Calculated properties

DFT-r2SCAN run on monoclinic Y6Ge3Se2S (C2/m, No. 12) (remark: without LO-TO splitting) finished: top optical phonon = 221 cm⁻¹
DFT-r2SCAN run on trigonal GaAlNP (P3m1, No. 156), -1.5% uniaxial strain along [11-20] (remark: without LO-TO splitting) finished: top optical phonon = 735 cm⁻¹
DFT-r2SCAN run on tetragonal K2CdSnS4 (I-42m, No. 121), +0.5% biaxial strain in the (110) plane (remark: without LO-TO splitting) finished: top optical phonon = 354 cm⁻¹
DFT-PBEsol run on hexagonal BaNiO3 (P63mc, No. 186), -3% uniaxial strain along [11-20] (remark: without LO-TO splitting) finished: top optical phonon = 644 cm⁻¹
DFT (LDA) run on CsKNaP (P-3m1) (remark: doubtful: it relaxed to a cell whose proportions differ from the given one's by over 8%; without LO-TO splitting) finished: top optical phonon = 190 cm⁻¹
DFT-PBEsol run on AgGaS2 (P3m1) (remark: without LO-TO splitting) finished: top optical phonon = 367 cm⁻¹ [experiment: AgGaS2 (I-42d): highest zone-centre phonon = 368.3 cm⁻¹ (E(TO) mode)]
DFT-r2SCAN run on orthorhombic AlBN2 (Pmn21, No. 31) (remark: without LO-TO splitting) finished: top optical phonon = 997 cm⁻¹
DFT-r2SCAN run on monoclinic ordered Mg0.5Zn0.5S0.75Se0.25 (Pm, No. 6), +1.6% uniaxial strain along [010] (remark: without LO-TO splitting) finished: top optical phonon = 355 cm⁻¹
DFT-r2SCAN run on orthorhombic Au3Ag4 (Immm, No. 71), +2.4% uniaxial strain along [010] (remark: without LO-TO splitting) finished: top optical phonon = 146 cm⁻¹
HISS+SOC run on tetragonal Mg4RhAg (P4/mmm, No. 123) (remark: without LO-TO splitting) finished: top optical phonon = 344 cm⁻¹
MACE-MPA-0 (machine-learned potential) run on tetragonal ordered In2Sb0.5P0.5Bi (I-4, No. 82), +2% biaxial strain in the (001) plane (remark: without LO-TO splitting) finished: top optical phonon = 263 cm⁻¹
DFT-r2SCAN run on monoclinic ordered Cd0.6Zn0.4Se0.8Te0.2 (Cm, No. 8), at 6 GPa (remark: without LO-TO splitting) finished: top optical phonon = 250 cm⁻¹
DFT-r2SCAN run on AcScTeO6 (P312), -1% uniaxial strain along [0001] (remark: without LO-TO splitting) finished: top optical phonon = 702 cm⁻¹
DFT-PBEsol run on orthorhombic Li2GeSe3 (Imm2, No. 44) (remark: without LO-TO splitting) finished: top optical phonon = 365 cm⁻¹
DFT (LDA) run on tetragonal ordered LiGa0.5Al0.5O2 (I-4, No. 82) (remark: without LO-TO splitting) finished: top optical phonon = 737 cm⁻¹
DFT-PBEsol run on RaSr2Se3 (P-3m1), +2% biaxial strain in the (11-20) plane, other dimensions held (remark: without LO-TO splitting) finished: top optical phonon = 169 cm⁻¹
MACE-MPA-0 (machine-learned potential) run on rhombohedral BiFeO3, -1.5% uniaxial strain along [0001] (remark: without LO-TO splitting) finished: top optical phonon = 544 cm⁻¹ [experiment: unstrained BiFeO3 (rhombohedral R3c): highest zone-centre phonon = 525 cm⁻¹ (bulk sample, E mode, Raman spectroscopy)]
SevenNet-l3i5 (machine-learned potential) run on rhombohedral Mg2LaBiO6 (R-3, No. 148) (remark: without LO-TO splitting) finished: top optical phonon = 584 cm⁻¹
MACE-MPA-0 (machine-learned potential) run on Mg2LaNbO6 (I4/m) (remark: without LO-TO splitting) finished: top optical phonon = 851 cm⁻¹
DFT-r2SCAN run on cubic NbMn4Cd (F-43m, No. 216), on the lattice of NbMn4In (remark: without LO-TO splitting) finished: top optical phonon = 391 cm⁻¹
DFT-PBEsol run on orthorhombic La2OS2 (Ibam, No. 72) (remark: without LO-TO splitting) finished: top optical phonon = 467 cm⁻¹
MEAM (force field) run on D022 VNi3, +1.12% shear strain between [100] and [001] (remark: without LO-TO splitting) finished: top optical phonon = 426 cm⁻¹
DFT-PBEsol run on tetragonal Y2O2Te (I4/mmm, No. 139), -0.8% biaxial strain in the (110) plane (remark: without LO-TO splitting) finished: top optical phonon = 530 cm⁻¹
GAM run on orthorhombic CsO (Cmce, No. 64), +0.75% uniaxial strain along [010] (remark: without LO-TO splitting) finished: top optical phonon = 756 cm⁻¹ [experiment: unstrained CsO (Immm): highest zone-centre phonon = 742.5 cm⁻¹ (powder, Raman)]
DFT-HSE06 run on monoclinic Ba4PtP (P2/m, No. 10), +1% biaxial strain in the (010) plane (remark: without LO-TO splitting) finished: top optical phonon = 204 cm⁻¹
PET-OMAD-S (machine-learned potential) run on Ti5Al2 (C2/m), at 6 GPa (remark: without LO-TO splitting) finished: top optical phonon = 345 cm⁻¹
DFT-r2SCAN run on Li2BeSnSe4 (I-4) (remark: without LO-TO splitting) finished: top optical phonon = 464 cm⁻¹
WC run on tetragonal Rb2InH5 (I4mm, No. 107) (remark: without LO-TO splitting) finished: top optical phonon = 1560 cm⁻¹
DFT (LDA) run on hexagonal CaZnSn (P63mc, No. 186) (remark: without LO-TO splitting) finished: top optical phonon = 233 cm⁻¹
DFT-r2SCAN run on tetragonal ordered Si0.125Ge0.875 (P-4m2, No. 115), at 2 GPa (remark: without LO-TO splitting) finished: top optical phonon = 409 cm⁻¹
DFT-PBEsol run on rhombohedral CdGa4Bi4Se (R3m, No. 160) (remark: without LO-TO splitting) finished: top optical phonon = 221 cm⁻¹
DFT-PBEsol run on cubic CaGa3 (Pm-3m, No. 221) (remark: without LO-TO splitting) finished: top optical phonon = 233 cm⁻¹